DFT results

Q: What does rev-vdW-DF2 give for MoO2Cl2 on CH3/Mo(321) at a precoverage of 7.2 CH3/nm² (slab area 1.11 × 10⁻¹⁴ cm² per cell) (remark: this method missed its lab check on clean surfaces; the layer rearranges into a higher form than its reference, and a lower one may exist; an adsorbed state may be short-lived; it may split as it lands; the search may have missed a lower arrangement of the layer)?
A: The adsorption energy penalty vs. the clean surface (positive = weaker binding) is 2.39 eV.

Q: What does ωB97X-D3(BJ) give for gaseous AgBr⁺ (doublet, cation of: silver monobromide)?
A: The internuclear separation R(Ag–Br) is 2.555 angstrom.

Q: What does DD-RSH-CAM give for a H interstitial in monoclinic ordered Ga0.125Al0.875N (No. 8) (ordered phase of the alloy)?
A: The H–N nearest-neighbour bond length for charge +1 is 1.00 angstrom and the H–Al nearest-neighbour bond length for charge -1 is 1.75 angstrom.

Task: estimate the r²SCAN result for In at the Σ5 (001) twist boundary in face-centred cubic Cu (one solute per 0.64 nm² of boundary area) (remark: this method missed its lab check).
Answer: impurity segregation energy from substitutional solution in bulk copper, energetically most favourable site (negative if bound) -0.71 eV

Task: estimate the ωB97M-V//ωB97X-D3(BJ) result for the gas-phase reaction HN(CH3)2 + Si(NH2)4 → NH3 + Si(NH2)3(N(CH3)2) (second reactant: a molecular model of an amino group; surface modeled: silicon nitride) (remark: not checked against measurements; part of the path wasn't followed, so the barrier may be higher).
Answer: H(TS) − H(separated reactants) at 298 K on the singlet (S = 0) surface 101.4 kJ mol⁻¹

Q: What does HISS + transition-state theory with r²SCAN prefactors give for O-site vacancy in the amorphous phase of InGaZnO4 (sample average) (remark: a learned potential made the glass; not checked against measurements)?
A: The log D (base 10, D in cm²/s) for the +2 charge state at 100 °C is -22.2, the log D (base 10, D in cm²/s) for the +2 charge state at 200 °C is -17.8, the log D (base 10, D in cm²/s) for the +2 charge state at 300 °C is -14.9 and the log D (base 10, D in cm²/s) for the +2 charge state at 400 °C is -12.9.

Task: estimate the transition-state theory on r²SCAN+rVV10 result for the reaction O-H* + MoO2Cl2 → O-MoO2Cl* + HCl at a full inhibitor layer of (dimethylamino)trimethylsilane (bound by SiMe3(NMe2) + H* → SiC3H9* + C2H7N; 2.0 per nm²), less one molecule per cell, on β-Si3N4(0001) with 6.0 × 10¹⁴ cm⁻² OH and 6.0 × 10¹⁴ cm⁻² NH (1.50 nm² periodic slab, gas held at 10 Pa) (remark: not checked against measurements; the slab has a lower form; with estimated vibrations).
Answer: Arrhenius activation energy for reaction from the adsorbed state (400 °C) 0.73 eV, log10(A / s⁻¹) for the reaction from the adsorbed state at 400 °C 13.2, log10[k(400 °C)/s⁻¹] for the adsorbed precursor state reacting 7.8, log10(k_rev/s⁻¹) at 400 °C 10.4, Arrhenius activation energy for product desorption into the gas phase at 400 °C 0.28 eV and log10 of the frequency factor for desorption of the gaseous product in s⁻¹ at 400 °C 14.8

Task: estimate the r²SCAN result for monoclinic P21/c Hf0.5Zr0.5O2 with 3.12% cation-site Ba doping and 1.56% of O sites vacant for charge compensation (fully relaxed Zr16Hf15BaO63 supercell, one special quasi-random structure) (remark: not checked against measurements).
Answer: E − E_Pca2_1 -38.6 meV per formula unit

Task: estimate the HSE06 result for O_i in a supercell of amorphous HfO2 between Ti3AlC(001) electrode slabs (interface 2, 1.8 Å from the electrode's surface plane, 7.2×10¹³ /cm²) (remark: one site in one model; run without spin).
Answer: Bader charge transfer from defect to electrode, in electrons gained by the electrode -0.95 and Bader charge on O -1.55 e

Measurements on YRh2Si2 (I4/mmm) find a = 4.018, c = 9.897 Å (powder, X-ray diffraction).
Q: What does PBEsol give for YRh2Si2 (I4/mmm)?
A: The lattice constant a is 4.0125 angstrom and the cell parameter along the c axis is 9.9197 angstrom.

Q: What does r²SCAN+rVV10//rev-vdW-DF2 give for Ti(CH3CH(CH3)O)(NH)* + H* → Ti(NH)* + CH3CH(CH3)OH* on the N/Ti-terminated TiN(100) surface (remark: the same calculation in rev-vdW-DF2 missed its lab check; the saddle is only one stage's, and another may be higher; DFT didn't follow the whole path)?
A: The energy barrier measured from the isolated adsorbed reactants is 2.39 eV.

Task: estimate the LDA result for the Mn-decorated (10-13)[1-210] symmetric tilt grain boundary in hcp Ru (dopant on Ru site, 4.5 dopant atoms/nm²).
Answer: manganese solute magnetic moment 1.72 μB

Task: estimate the PBEsol + Boltzmann transport with a constant mean free path result for C49 HfSi2 (Cmcm) (r2SCAN structure, axes c < a < b) (remark: not checked against measurements).
Answer: orbital MR (B ⊥ I, Bλ = 100 T nm, three-axis average) 1.9 %, orbital MR (B ⊥ I, Bλ = 1000 T nm, three-axis average) 54 %, orbital LMR at B × MFP = 100 T nm (mean of three axes) 1.2 % and orbital LMR at B × MFP = 1000 T nm (mean of three axes) 28 %

Q: What does r²SCAN+rVV10 give for a freestanding (010)-oriented monoclinic Hf0.5Zr0.5O2 (P21/c) thin film with a thickness of 6 cation layers (layer-by-layer Hf/Zr alternation, 1 O per surface exchanged for Cl (2 Cl per O) in a 27 Å² cell) (remark: not checked against measurements)?
A: The average Bader charge per cation in cation layer 1 from the higher-E_vac surface is 2.55 e, the average Bader charge per cation in cation layer 2 from the higher-E_vac surface is 2.66 e, the average Bader charge per cation in cation layer 3 from the higher-E_vac surface is 2.66 e, the average Bader charge per cation in cation layer 4 from the higher-E_vac surface is 2.66 e, the average Bader charge per cation in cation layer 5 from the higher-E_vac surface is 2.66 e and the average Bader charge per cation in cation layer 6 from the higher-E_vac surface is 2.55 e.

Task: estimate the PBEsol ΔSCF on r²SCAN+rVV10 geometries result for a surface Pt atom (bonded to 9 Pt, and to N of the adsorbate; 0.2 Å above the adsorbate-free surface's top heavy atom; one of 2 alike) beside the adsorbed product of the step SiMe3(NMe2) → SiMe3* + NMe2* on bare Pt(111) (coverage 0.94 per nm²) (remark: its lab check passed, but had no case like this; the program warned about the relaxation's electronic state; the product may have lower forms).
Answer: BE(Pt 4f7/2) relative to the Fermi edge with single-line experimental calibration 71.27 eV and ΔEB(Pt 4f7/2) relative to the substrate line 0.21 eV

Task: estimate the ωB97M-V//ωB97X-D3(BJ) result for the gas-phase dissociative electron attachment e⁻ + GeH3(SiMe3) → GeH3⁻ + SiMe3 (remark: not checked against measurements).
Answer: thermochemical reaction threshold ΔE(0 K) 1.64 eV

Task: estimate the r²SCAN+rVV10 result for layered hexagonal GaN alloyed with Y (33.3% of the cation sublattice), flat layers imposed (wz (0001) in-plane lattice, ε∥ = +3%, 1 SQS, Ga32Y16N48) (remark: not checked against measurements).
Answer: total energy difference with respect to the wurtzite-phase film 221.4 meV per formula unit

Task: estimate the r²SCAN with half a core hole result for an O atom (of a hydroxyl; neighbours Ga at 1.89 Å (which has 4 O), Ga at 1.99 Å (5 O); H at 0.985 Å; 0.98 Å from the defect) at interstitial H (charge +1; as a hydroxyl; nearest metals Ga at 2.4 Å, Ga at 2.5 Å, Ga at 2.8 Å, Ga at 3.3 Å and Ga at 3.3 Å) in glassy Ga2O3 (broadening of 1 eV, energy axis shifted so the ZnO peak matches experiment) (remark: not checked against measurements; a learned potential made the glass; includes a lasting rearrangement of the glass).
Answer: cross-section at the top of the only O K-edge NEXAFS peak 1.65 Mb

Task: estimate the rev-vdW-DF2 on r²SCAN+rVV10 geometries result for the reaction Si-N + HF → Si-F + H-N of one molecule with one Si-N bond in amorphous Si40O40N18C10H14 cell representing SiOCN with 11 at.% H (one bond of length 1.75 Å, chosen for low product energy, between the attacked Si (bound to 2 O and 2 N) and the departing N (bound to 3 Si, at 125° and 126° to the bond)) (remark: barely checked against measurements; the glass is a bond-switching model; probably about 0.2 eV too low, to judge by coupled cluster on molecules).
Answer: transition state energy ETS (referenced to the free gas and pristine glass) 0.49 eV and barrier to reaction from the molecule's energetically most favourable state beside the bond 0.89 eV

Task: estimate the ωB97M-V//ωB97X-D3(BJ) result for gaseous TaH2 (name: tantalum dihydride) (remark: not checked against measurements; a ground state's spin is unsure).
Answer: vertical IE 7.46 eV, adiabatic ionization potential 7.34 eV and adiabatic EA 0.91 eV

Q: What does RPBE on r²SCAN geometries give for molybdenum on an aluminum site at an antiphase domain boundary lying on (110) in cubic RuAl (No. 221) (1/2[1-11] shift, after a sideways translation away from the ideal geometry) (remark: not checked against measurements)?
A: The E_seg at the site nearest the fault plane, negative for binding is 0.087 eV and the E_seg at the most stable site near the fault, negative for binding is 0.026 eV.

Task: estimate the detailed balance with unit sticking on optB88-vdW//rev-vdW-DF2 result for SiBr2 on the Si-terminated (10-12) surface of NbSi2 (remark: the same calculation in rev-vdW-DF2 missed its lab check on binding energies).
Answer: log10(kd/s⁻¹) for desorption at 200 °C -3.6, log10(kd/s⁻¹) for desorption at 300 °C -0.1 and log10(kd/s⁻¹) for desorption at 400 °C 2.4

Q: What does transition-state theory on HSE06-D3(BJ)//r²SCAN+rVV10 give for the reaction C3H7Cl2Si* + H* → C3H8 + Cl2Si* at a full inhibitor layer of trichloro(propyl)silane (bound by Si(nPr)Cl3 + H* → SiC3H7Cl2* + HCl; 2.7 per nm²) on non-crystalline Al2O3 with 7.2 surface OH groups per square nanometer (1.11 nm² of surface per supercell) (remark: r2SCAN+rVV10 missed its lab check on layers' densities and losses; a lower path may exist; one patch of a glass that a learned potential made; the loss may only thin the layer; the saddle may be that of another motion; the slab has a lower form; with estimated vibrations)?
A: The log10(r_net / s⁻¹) per site at 150 °C, competing reactions neglected is -16.4, the log10(r_net / s⁻¹) per site at 250 °C, competing reactions neglected is -10.9, the log10(r_net / s⁻¹) per site at 350 °C, competing reactions neglected is -7.2 and the log10(r_net / s⁻¹) per site at 450 °C, competing reactions neglected is -4.5.

Q: What does r²SCAN+rVV10 give for a 4-layer stack of MoSi2N4 in AbBcBbA BcCaCcB CaAbAaC AbBcBbA stacking (sites lettered from the bottom, anions in capitals) (remark: not checked against measurements)?
A: The CBM weight on layer 1 from the bottom is 0.00 %, the CBM weight on layer 2 from the bottom is 0.00 %, the CBM weight on layer 3 from the bottom is 0.00 % and the CBM weight on layer 4 from the bottom is 100 %.